Task: estimate the TM result for Bi substituting for Ti in TiAu4 in C2/m (1 in 6).
Answer: density of states within about 0.4 eV of the Fermi level 0.553 states/eV per atom

Task: estimate the DFT-HSE06 result for Ta$_{\mathrm{Ti}}$ (next to 1 Ti, 12 V and 3 Zr) in V$_8$Ti$_3$Zr in No. 156 (1-in-9 replacement).
Answer: density of states within about 0.4 eV of the Fermi level 1.001 states/eV per atom

Task: estimate the DFT-PBEsol result for Mn$_{\mathrm{Mg}}$ in Ni$_4$MgCa$_2$Sb$_3$ in No. 115 (1-in-4 replacement).
Answer: density of states within about 0.4 eV of the Fermi level 0.585 states/eV per atom, spin polarisation near the Fermi level -1.22 %, net spin moment of the cell 3.852 μB and largest spin moment on one atom 3.407 μB

Task: estimate the DFT-PBEsol result for Bi$_3$PtBa in No. 1.
Answer: density of states within about 0.4 eV of the Fermi level 0.481 states/eV per atom

Task: estimate the AM05 result for Zn$_2$AgLa in No. 225.
Answer: density of states within about 0.4 eV of the Fermi level 0.474 states/eV per atom

Task: estimate the r2SCAN+SOC result for Mo3Ru in Pm-3n.
Answer: density of states within about 0.4 eV of the Fermi level 1.033 states/eV per atom

Q: What does DFT-PBEsol give for Co$_{\mathrm{Al}}$ (next to 1 N) in Al$_2$In$_6$N$_5$P$_3$ in No. 1 (1-in-4 replacement) (remark: doubtful: it relaxed to a cell whose proportions differ from the given one's by over 8%)?
A: The density of states within about 0.4 eV of the Fermi level is 0.137 states/eV per atom.

Q: What does revTPSS give for Si$_5$C in No. 164?
A: The density of states within about 0.4 eV of the Fermi level is 0.121 states/eV per atom.

Q: What does MVS give for Ga$_{\mathrm{Ge}}$ in AgMg$_2$GeTe$_4$ in No. 121 (1-in-5 replacement)?
A: The density of states within about 0.4 eV of the Fermi level is 0.251 states/eV per atom.

Task: estimate the optB88-vdW result for NbBe$_{12}$ in No. 139.
Answer: density of states within about 0.4 eV of the Fermi level 0.199 states/eV per atom

Q: What does DFT-HSE06 give for Ir4CuAl2Ga in Fmm2?
A: The density of states within about 0.4 eV of the Fermi level is 0.227 states/eV per atom and the energy of mixing from Ir4CuGa3 and Ir4CuAl3 in the I4/mmm structure is 6.714 meV/atom.

Task: estimate the DFT-r2SCAN result for Y$_6$SbTe$_3$S$_2$ in No. 12.
Answer: density of states within about 0.4 eV of the Fermi level 0.402 states/eV per atom

Task: estimate the r2SCAN+rVV10 result for MoReV$_2$S$_8$ in No. 25.
Answer: density of states within about 0.4 eV of the Fermi level 0.285 states/eV per atom

Task: estimate the HSEsol result for Pt$_3$IrCa$_2$Si$_4$ in No. 21.
Answer: density of states within about 0.4 eV of the Fermi level 0.258 states/eV per atom

Q: What does OFR2 give for neutral V$_{\mathrm{Si}}$ in Ta$_2$Si in No. 62 (24-site supercell)?
A: The density of states within about 0.4 eV of the Fermi level is 0.439 states/eV per atom.

Task: estimate the DFT-PBEsol result for Zn$_{\mathrm{Ga}}$ in Ga$_6$RuSr$_2$ in No. 147 (1-in-18 replacement).
Answer: density of states within about 0.4 eV of the Fermi level 0.454 states/eV per atom

Task: estimate the vdW-DF2 result for Au$_2$Y$_2$Si$_3$ in No. 11.
Answer: density of states within about 0.4 eV of the Fermi level 0.290 states/eV per atom

Q: What does DFT-HSE06 give for In$_4$NiCa in No. 63?
A: The density of states within about 0.4 eV of the Fermi level is 0.317 states/eV per atom.

Q: What does DFT-r2SCAN give for neutral V$_{\mathrm{Ca}}$ in GaScCa in No. 129 (24-site supercell)?
A: The density of states within about 0.4 eV of the Fermi level is 0.769 states/eV per atom.

When Pt5MnP (P4/mmm) is measured, the ordered moment is 3.051 μB (for Mn, 9 K, powder neutron diffraction).
Q: What does DFT-r2SCAN give for Pt$_5$MnP in No. 123?
A: The density of states within about 0.4 eV of the Fermi level is 0.407 states/eV per atom, the spin polarisation near the Fermi level is 21.72 % and the largest spin moment on one atom is 4.276 μB.

Q: What does DFT-HSE06 give for neutral V$_{\mathrm{La}}$ in ZnIr$_4$La$_2$Ge$_3$ in No. 115 (30-site supercell)?
A: The density of states within about 0.4 eV of the Fermi level is 0.394 states/eV per atom.

Q: What does DFT-r2SCAN give for a neutral Se vacancy (next to 2 Cr and 1 Mn) in a sheet of CrMnSe4 (36-atom cell)?
A: The density of states within about 0.4 eV of the Fermi level is 0.328 states/eV per atom, the spin polarisation near the Fermi level is 67.60 %, the net spin moment of the cell is 32.51 μB and the largest spin moment on one atom is 3.487 μB.

Q: What does r2SCAN+SOC give for Pd$_6$Ba$_2$SiP in No. 166?
A: The density of states within about 0.4 eV of the Fermi level is 0.349 states/eV per atom.

Q: What does DFT-r2SCAN give for a neutral Ni-on-P antisite in ZrNi4P2 in P42/mnm (28-atom cell)?
A: The density of states within about 0.4 eV of the Fermi level is 0.758 states/eV per atom.

Q: What does DFT-r2SCAN give for CoPdNi2 in P4/mmm?
A: The density of states within about 0.4 eV of the Fermi level is 1.019 states/eV per atom, the spin polarisation near the Fermi level is -68.85 % and the largest spin moment on one atom is 2.069 μB.

Q: What does r2SCAN+SOC give for Hf2Al2Si2C5 in R3m?
A: The density of states within about 0.4 eV of the Fermi level is 0.138 states/eV per atom.

Task: estimate the DFT-PBEsol result for Ta$_{\mathrm{Nb}}$ (11-fold site) in Nb$_5$Si$_3$ in No. 69 (1-in-20 replacement).
Answer: density of states within about 0.4 eV of the Fermi level 0.422 states/eV per atom

Task: estimate the DFT-PBEsol result for MnTi$_6$P$_2$ in No. 157.
Answer: density of states within about 0.4 eV of the Fermi level 0.984 states/eV per atom

Q: What does DFT-HSE06 give for neutral Hf$_{\mathrm{Zr}}$ in MnZr$_2$Hf$_6$ in No. 189 (27-site supercell)?
A: The density of states within about 0.4 eV of the Fermi level is 0.889 states/eV per atom.

Task: estimate the OFR2 result for Ta$_6$SbAs$_8$P$_3$ in No. 1 (dopants on nearby sites).
Answer: density of states within about 0.4 eV of the Fermi level 0.149 states/eV per atom

Task: estimate the rMS-RPBEl result for Ge$_{\mathrm{In}}$ in InRu$_3$Y$_4$ in No. 123 (1-in-4 replacement).
Answer: density of states within about 0.4 eV of the Fermi level 0.551 states/eV per atom

Task: estimate the DFT-HSE06 result for AlTa$_5$Si$_2$ in No. 140.
Answer: density of states within about 0.4 eV of the Fermi level 0.206 states/eV per atom